KZr2(PO4)3 (R-3c): calculated and measured properties

Density. Calculations give 3.15 g/cm³ with r2SCAN. Experiment gives 3.23 g/cm³ (single crystal, directly measured density), 3.194 g/cm³ (kosnarite, single crystal, measured specific gravity), 3.22 g/cm³ (single crystal, X-ray density, X-ray diffraction) and 3.206 g/cm³ (kosnarite, single crystal, calculated from X-ray cell).

Volume. Calculations give 14.82 Å³/atom with r2SCAN. Experiment gives 14.53 Å³/atom (diffraction).